Simulation summary

[GGA-PBEsol] orthorhombic TbIr₂B₂ (space group Fddd): density of electronic states g(E) within roughly 0.2 eV on either side of the Fermi level = 1.653 states/eV per atom, spin polarization near the Fermi level = -76.01 %, highest spin moment of any atom = 5.790 Bohr magnetons
[r²SCAN] rhombohedral NpRh₃ (space group R3̄m): density of electronic states g(E) within roughly 0.4 eV on either side of the Fermi level = 1.486 states/eV per atom, spin polarization near the Fermi level = 45.52 %, highest spin moment of any atom = 2.782 Bohr magnetons
[GGA-PBEsol] monoclinic MgSnP₂O₈ (space group C2/m), Ga_Sn defect, sublattice concentration 1/4: theoretical largest energy gap near the Fermi level = 3.104 eV, theoretical electronic gap between occupied and empty levels = 0.000 eV
[MACE-MPA-0 (machine-learned potential)] LaYPd2In4 (space group Amm2) (remark: without LO-TO splitting): highest Γ-point phonon frequency = 148 cm⁻¹
[r²SCAN] Ti2W2AlC3 (space group P63mc), Ta substituting for Ti (6-fold site), 6.25% Ta: density of electronic states g(E) within roughly 0.4 eV on either side of the Fermi level = 0.294 states/eV per atom
[GGA-PBEsol] orthorhombic Na₃LiS₄ (space group C222) (remark: doubtful): directional harmonic mean hole mass ⟨1/mh*⟩⁻¹ = 0.943 m0
[r²SCAN] monoclinic AgCuIn₂Te₃S (space group Cm): enthalpy of mixing ΔH_mix from the I4̄2m end members AgCuIn₂S₄ and AgCuIn₂Te₄ = 18.87 meV per atom
[HSE] (101)-oriented tetragonal CoIn₂ surface (space group I4/mcm), 10.5 Å slab: work function φ = 4.28 eV
[r2SCAN+SOC] (001)-oriented tetragonal WPt₈ surface (space group I4/mmm), 5.8 Å slab (remark: doubtful: it includes the strain energy of another functional's geometry): surface energy σ = 2.35 J m-2
[r2SCAN+rVV10] tetragonal MoSiGe (space group I4mm): V/N = 14.1 A^3/atom
[DFT-LDA] Li2CaAg2As2 (space group R-3m), (10-11) surface, 11.2 Å film (remark: doubtful: the gap is so narrow that the bands may be crossed or inverted): theoretical VBM–CBM gap = 0.10 eV
[PBEsol+DMFT] (110)-oriented tetragonal CoCu₂Al₂ surface (space group I4mm), 4.2 Å slab: max. long-lived d moment (PM state) = 0.842 Bohr magnetons, maximum equal-time d-shell moment = 1.531 Bohr magnetons, quasiparticle mass enhancement 1/Z = 2.389
[PET-OMat-S (machine-learned potential)] tetragonal CaCo₂N₂ (space group I4/mcm) (remark: doubtful: the cell is unstable against strain in DFT): stiffness matrix element C11 = 185.3 GPa, stiffness matrix element C12 = 400.6 GPa, stiffness matrix element C13 = 20.01 GPa, stiffness matrix element C33 = 87.26 GPa, stiffness matrix element C44 = 9.91 GPa
[r²SCAN] In₂TeSe, Va_In⁰ defect (next to 1 In and 3 Te) in a sheet, 36-atom simulation cell: thickness excluding van der Waals radii = 5.574 Å, mean outward relaxation of the nearest neighbours around the defect = -0.765 Å, greatest distance moved by any host atom = 1.100 Å
[rev-vdW-DF2] (112̄0)-oriented rhombohedral Pd₂AgCuIn surface (space group R3m), 4.3 Å slab: density of electronic states g(E) within roughly 0.2 eV on either side of the Fermi level = 0.673 states/eV per atom
[r2SCAN+rVV10] (101̄0)-oriented trigonal Cr₂Mn surface (space group P3̄m1), 10.2 Å slab: surface energy σ = 3.85 J m-2
[HISS] (311)-oriented L12 CrPt₃ surface, 4.7 Å slab (remark: doubtful): work function φ = 5.54 eV
[r²SCAN] rock-salt YN (space group Fm-3m), Mg substituting for Y, 1 in 16: theoretical largest energy gap near the Fermi level = 0.843 eV, theoretical electronic gap between occupied and empty levels = 0.000 eV; vs observed: undoped YN (Fm-3m): band gap = 1.5 eV
[AM05] W2Cr2CN3 (space group P-6m2), Mo substituting for W, 25% Mo: density of electronic states g(E) within roughly 0.4 eV on either side of the Fermi level = 0.574 states/eV per atom
[r2SCAN+SOC] trigonal Co₂AlSi₂ (space group P3̄m1): density of electronic states g(E) within roughly 0.4 eV on either side of the Fermi level = 0.319 states/eV per atom
[HSE] (112̄0)-oriented rhombohedral Sc₄Ag₂CuAl surface (space group R3̄m), 7.1 Å slab: work function φ = 3.72 eV
[GGA-PBEsol] (101̄0)-oriented trigonal ZrTiMn₄ surface (space group P3̄m1), 4.1 Å slab (remark: doubtful: the cells may be in different spin or electronic states, so their differences needn't come from the stated change): mean nearest-neighbor separation = 2.395 Å, smallest interatomic separation = 2.127 Å
[PET-OMAD-S (machine-learned potential)] tetragonal PdSn₄ (space group P4/nbm): V/N = 23.4 A^3/atom; vs observed: PdSn4 (Aea2): volume = 23.55 Å³/atom (diffraction)
[r²SCAN] TiPt5P (space group P4/mmm), Zr substituting for Ti, 1 in 4: unit-cell edge length a = 3.951 Å, length of lattice vector c = 6.896 Å, mean dopant–neighbour distance over the 12 closest atoms = 2.833 Å, relative variation of the volume per atom = 1.181 %
[HSE] orthorhombic Sr₂Zn₃InAl₄ (space group C222): density of electronic states g(E) within roughly 0.4 eV on either side of the Fermi level = 0.281 states/eV per atom
[HSE] wurtz-stannite MgCu₂SiSe₄, Fe_Mg defect, sublattice concentration 1/8: theoretical largest energy gap near the Fermi level = 2.092 eV, theoretical electronic gap between occupied and empty levels = 2.092 eV, cell spin magnetic moment = 4 Bohr magnetons, highest spin moment of any atom = 3.587 Bohr magnetons
[HISS] Rb3NiO2 (space group P42/mnm): theoretical largest energy gap near the Fermi level = 2.954 eV, theoretical electronic gap between occupied and empty levels = 2.954 eV, highest spin moment of any atom = 0.948 Bohr magnetons
[optB86b-vdW+U] tetragonal SrCu₂O₂ (space group I4₁/amd), Zr_Sr defect, sublattice concentration 1/6 (remark: doubtful): theoretical largest energy gap near the Fermi level = 0.673 eV; vs observed: undoped SrCu2O2 (I41/amd): band gap = 3.3 eV (298 K)
[WC] (101)-oriented tetragonal Y₅Ru₄Ga surface (space group P4/mmm), 13.3 Å slab (remark: doubtful: it includes the strain energy of another functional's geometry): surface energy σ = 1.92 J m-2
[GGA-PBEsol] PtIn5 (space group I4/mcm), (100) surface, 3.5 Å film: surface energy σ = 0.70 J m-2
[WC] NbRu2Al (space group Fm-3m), Bi substituting for Nb, 25% Bi: density of electronic states g(E) within roughly 0.4 eV on either side of the Fermi level = 0.160 states/eV per atom
[r2SCAN+rVV10] rhombohedral InAlTe₃ (space group R3m), Ge_Al defect, sublattice concentration 1/7 (remark: doubtful: the cells may differ in a second way, such as a distortion that only some of them made, so their differences needn't come from the stated change): mean dopant–neighbour distance over the 6 closest atoms = 3.008 Å